Crystal  Symmetry  Case  measured  Functional  Remark  Result
monoclinic SnTiS₂Se₂  Pm  6 GPa  -  TM  -  calculated E_gap 0.0 eV
monoclinic As₂SeSCl₂  Pm  -  -  HSE06+D3(BJ)  -  calculated E_gap 1.5 eV
monoclinic LuBrI₂  P2₁/m  +0.75% (010) biaxial strain  -  rVV10  -  mean atomic volume 37 Å³/atom
cubic Ge₃As₄  P4̄3m  -  -  mBEEF  -  calculated lowest direct band-gap energy E_dir 0.556 eV
monoclinic Al₂BaO₄  C2  ε_[001] = -3.6%, uniaxial  unstrained Al2BaO4 (P63): band gap = 5.8 eV (approximate)  HSE06 hybrid DFT  -  calculated E_gap 6.0 eV
trigonal In₂Ag₂MgLa  P3̄m1  with the lattice vectors of SrMgAg₂In₂  -  optB86b-vdW  -  calculated E_gap 0.0 eV
HfS3  P21/m  +1% uniaxial strain along [100]  -  r2SCAN+D3(BJ)  -  mean atomic volume 21 Å³/atom
monoclinic Ag₂H₆As₂IBr  Pm  -  -  DFT (PBEsol)  -  frequency of the lowest Γ-point optical mode (negative values denote imaginary frequencies) 20.73 1/cm; average high-frequency dielectric constant 4.731; direction-averaged n(0) 2.175
rhombohedral HfBi₂CaO₆  R3  -3.6% (0001) biaxial strain  -  HSE06 hybrid DFT  -  out-of-plane strain ε_⊥ for the (0001) orientation 2.129 %
orthorhombic AlS  Fmm2  -  -  r2SCAN+D3(BJ)  -  frequency of the lowest Γ-point optical mode (negative values denote imaginary frequencies) 86.07 1/cm
Sc2Ti3N4  P-3m1  -  -  DFT (PBEsol)  -  frequency of the lowest Γ-point optical mode (negative values denote imaginary frequencies) 70.57 1/cm
trigonal GaSnNaF₆  P3  -  -  DFT-LDA  -  calculated E_gap 4.1 eV
cubic RhAsS  P2₁3  -  -  DFT (PBEsol)  -  mean atomic volume 16 Å³/atom
orthorhombic ZnNiRuY₂  Imm2  -  -  r2SCAN meta-GGA  -  formation energy from the elements -0.4 eV atom⁻¹
tetragonal GaZn₂YMg  I4̄m2  -  -  HSEsol  -  frequency of the lowest Γ-point optical mode (negative values denote imaginary frequencies) 96.99 1/cm
epsilon-FeSi-type NiSi  -  -2% (001) biaxial strain  NiSi (Pnma): highest zone-centre phonon = 398 cm⁻¹ (film, Raman scattering at room temperature)  HSE06 hybrid DFT  without LO-TO splitting  maximum zone-center phonon frequency (no LO-TO splitting) 393 1/cm
trigonal Pd₂ZrLaSb₂  P3̄m1  -  -  PBEsol+DMFT  -  largest local d moment surviving at long times in the paramagnet 0.022 μ_B; max. instantaneous d moment 0.708 μ_B; effective mass enhancement 1.005
monoclinic Nb₂O₅  C2/m  +1.6% strain along [100], no Poisson relaxation  unstrained Nb2O5 (U3O8 type): band gap = 3.3 eV  DD-r2SCANH  -  calculated E_gap 5.0 eV
tetragonal VLiRbKTe₄  I4̄  -  -  DFT-LDA  -  orientationally averaged effective hole mass (harmonic average) 1.006 m_e
trigonal ordered Zr₀.₅Ti₀.₅S₂  P3̄m1  -0.75% (0001) biaxial strain  -  rev-vdW-DF2  -  strain-induced change in total energy 1.217 meV atom⁻¹; average in-plane stress (σ_xx + σ_yy)/2 (tensile > 0) -1.253 GPa
monoclinic KNO₂  Cm  -  -  r2SCAN meta-GGA  -  frequency of the lowest Γ-point optical mode (negative values denote imaginary frequencies) 93.03 1/cm
SrHOI  P63mc  at 6 GPa  -  r2SCAN meta-GGA  -  frequency of the lowest Γ-point optical mode (negative values denote imaginary frequencies) 38.72 1/cm; average high-frequency dielectric constant 3.522; direction-averaged n(0) 1.877; birefringence n_∥ − n_⊥ relative to the optic axis -0.016
cubic InPtHfLi  F4̄3m  -  -  HSE06 hybrid DFT  -  mean atomic volume 17 Å³/atom
alpha-SnO  P4/nmm  -3% strain along [110], no Poisson relaxation  unstrained SnO (P4/nmm): band gap = 0.7 eV (indirect, optical absorption)  v2-sregTM  -  calculated E_gap 0.0 eV